DFT results

formula, symmetry, functional, result, measured
rhombohedral SiTe2, R3, DD-RSH-CAM with spin-orbit coupling, "calculated bandgap difference (lowest direct − fundamental, DD-RSH-CAM) 0.19 eV", -
monoclinic W12PdY11O48, Pm, r2SCAN+U, bulk modulus K 183 GPa, -
trigonal WSc2O6, P321, hybrid DFT (HSE06), calculated band gap 4.55 eV, -
monoclinic InScNa2S4, P2/m, r2SCAN+rVV10, hydrogenic donor binding energy 58.5 meV; effective donor Bohr radius aD 9.0 Å; static permittivity εs in the screened Coulomb potential of a point charge 13.6, -
NiSc6S6, R-3, DFT (r2SCAN), volume per atom 19.2 Å³/atom, -
rock-salt SnSe, Fm-3m, r2SCAN+rVV10, volume per atom 26.8 Å³/atom, volume = 27.27 Å³/atom (diffraction)
orthorhombic Be5Pd2Rh4, Cmmm, DFT (r2SCAN), shear modulus G 75 GPa; E-modulus 200 GPa, -
trigonal Pb2Ca3As2Se2(0001) surface, P-3m1, r2SCAN+rVV10, IP 4.19 eV, -
orthorhombic Zn2CuO3(132) surface, Imm2, DFT (r2SCAN), specific surface energy 0.97 J m⁻², -
orthorhombic ordered Ge0.75Si0.25O2, Cmmm, DFT (r2SCAN), bulk modulus K 266 GPa, -
MgWN2, P63/mmc, DFT (r2SCAN), volume per atom 9.7 Å³/atom, -
B-Ta2O5, C2/c, hybrid DFT (HSE06), ΔHf -2.93 eV/atom, "Ta2O5 (phase not stated): formation enthalpy = -2090 kJ/mol, or -3.094 eV/atom (298 K)"
cubic MoHf3N4, Pm-3m, DFT (r2SCAN), ΔHf -1.48 eV/atom, -
monoclinic Ti2La2SiO9, C2/m, hybrid DFT (HSE06), "HSE06 Fermi surface complexity factor for electrons 5.4; smallest principal electron effective mass (HSE06) 0.78 m0; smallest HSE06 direct gap between the first and second conduction bands near the band edge 0.34 eV; assured HSE06 conduction-band complexity factor 4.8; assured HSE06 electron DOS effective mass 5.96 m0; minimum direct CB1–CB2 splitting near the CBM (HSE06, up to 5 eV) 0.34 eV", -
tetragonal BiHg3, P4/mmm, DFT (r2SCAN), total magnetic moment per atom 0.00 μ_B/atom, -
tetragonal Al2CdGeAs4, I-4, HSE06 with spin-orbit coupling, offset of the lowest direct bandgap above the fundamental bandgap (HSE06 hybrid functional with spin–orbit interaction) 0.02 eV; decrease in the HSE06 bandgap on including SOC 0.11 eV, -